DFT results

Q: What does HSE06 hybrid DFT give for Fe3Mn3O8 [No. 166] (remark: not the ground state)?
A: The max. atomic spin moment m_s is 4.006 μ_B.

Task: estimate the PBE+U result for Ni3CoK4F12 [No. 229].
Answer: max. atomic spin moment m_s 2.780 μ_B

Q: What does HSEsol give for FeNaAsO4 [No. 62] (remark: not the ground state)?
A: The max. atomic spin moment m_s is 3.465 μ_B.

Q: What does PBE+U give for MnLi2GeO5 [No. 129]?
A: The max. atomic spin moment m_s is 2.970 μ_B.

Task: estimate the DFT-LDA result for FeI3O9 [P63] (remark: not the ground state; doubtful: it relaxed to a cell whose proportions differ from the given one's by over 8%).
Answer: max. atomic spin moment m_s 3.953 μ_B
As measured, it has an ordered moment of 4.08 μB (for Fe, 1.6 K, neutron powder diffraction).

Q: What does PBE0 give for HgMnSe2 [No. 8]?
A: The max. atomic spin moment m_s is 4.383 μ_B.

Q: What does GGA-PBE give for Cu9FeSrP4 [No. 12]?
A: The max. atomic spin moment m_s is 1.250 μ_B.

Task: estimate the PBE+U result for Co2LaF8 [No. 121].
Answer: max. atomic spin moment m_s 3.080 μ_B

Q: What does GGA-PBEsol give for CoZnO2 [P-4m2]?
A: The max. atomic spin moment m_s is 2.096 μ_B.

Task: estimate the PBE+U result for fresnoite-type VNa2P2O8.
Answer: max. atomic spin moment m_s 1.060 μ_B

Q: What does GGA-PBE give for AlMnFe2O6 [No. 123] (under 8 GPa) (remark: doubtful)?
A: The max. atomic spin moment m_s is 3.735 μ_B.

Q: What does GGA-PBE give for CoMgO2 [No. 8]?
A: The max. atomic spin moment m_s is 2.531 μ_B.

Task: estimate the HSE06 hybrid DFT result for AgP2VSe6 [No. 5].
Answer: max. atomic spin moment m_s 1.934 μ_B

Task: estimate the r2SCAN meta-GGA result for FeCrCaO4 [No. 59].
Answer: max. atomic spin moment m_s 4.070 μ_B

Q: What does PBE+U give for pyrophanite (TiMnO3) [No. 148] (-4.5% (0001) biaxial strain, out-of-plane dimension fixed)?
A: The max. atomic spin moment m_s is 4.527 μ_B.
As measured, unstrained TiMnO3 (R-3) has an ordered moment of 4.55 μB (powder, for Mn, 4.2 K, neutron diffraction).

Task: estimate the r2SCAN meta-GGA result for TaGdO4 [No. 13].
Answer: max. atomic spin moment m_s 6.871 μ_B

Q: What does HSEsol give for cubic perovskite RuBaO3 (remark: doubtful)?
A: The max. atomic spin moment m_s is 1.096 μ_B.

Q: What does r2SCAN meta-GGA give for CoSrKO3 [No. 64]?
A: The max. atomic spin moment m_s is 2.800 μ_B.

Q: What does r2SCAN meta-GGA give for Fe3Sr2LiO6 [No. 69]?
A: The max. atomic spin moment m_s is 3.390 μ_B.

Task: estimate the HSE06 hybrid DFT result for VNbO4 [Pmma] (spins alternating (010) planes).
Answer: max. atomic spin moment m_s 1.562 μ_B

Q: What does PBE+U give for V2MgNa2O7 [No. 113]?
A: The max. atomic spin moment m_s is 0.000 μ_B.

Task: estimate the PBE+U result for NiInF3 [No. 221].
Answer: max. atomic spin moment m_s 1.830 μ_B

Q: What does GGA-PBEsol give for a nanosheet of Sn3CuO4 (+6% in-plane uniaxial strain perpendicular to the shortest lattice vector) (remark: doubtful)?
A: The max. atomic spin moment m_s is 0.326 μ_B.

Task: estimate the GGA-PBE result for NiMn4Sb2 [No. 140].
Answer: max. atomic spin moment m_s 3.260 μ_B

Q: What does PBE+U give for Bi4Mn3FeO12 [R3]?
A: The max. atomic spin moment m_s is 4.230 μ_B.

Q: What does HSE06 hybrid DFT give for VTi2HfSe8 [No. 47]?
A: The max. atomic spin moment m_s is 1.749 μ_B.

Task: estimate the GGA-PBEsol result for Cr4CN3 [No. 47] (remark: doubtful).
Answer: max. atomic spin moment m_s 1.886 μ_B

Q: What does r2SCAN meta-GGA give for Mn2BiScO6 [No. 146]?
A: The max. atomic spin moment m_s is 4.330 μ_B.

Task: estimate the PBE+U result for VNiTl2O4 [No. 74].
Answer: max. atomic spin moment m_s 1.750 μ_B

Q: What does GGA-PBE give for InCo5Sr5 [No. 187]?
A: The max. atomic spin moment m_s is 1.590 μ_B.

Task: estimate the GGA-PBEsol result for GaMo4Se4S4 [No. 8] (-2.25% axial strain in the [001] direction).
Answer: max. atomic spin moment m_s 0.130 μ_B, energy difference ΔE with respect to the unstrained lattice 3.802 meV/atom and axial stress under uniaxial loading (tensile positive) -3.037 GPa

Task: estimate the PBE+U result for Pb2FeTaO6 [P4/mmm] (+1.8% shear strain between [110] and [001]) (remark: not the ground state).
Answer: max. atomic spin moment m_s 4.179 μ_B
As measured, unstrained Pb2FeTaO6 (alloy, R3m) has an ordered moment of 3.08 μB (for Fe, 10 K, neutron powder diffraction).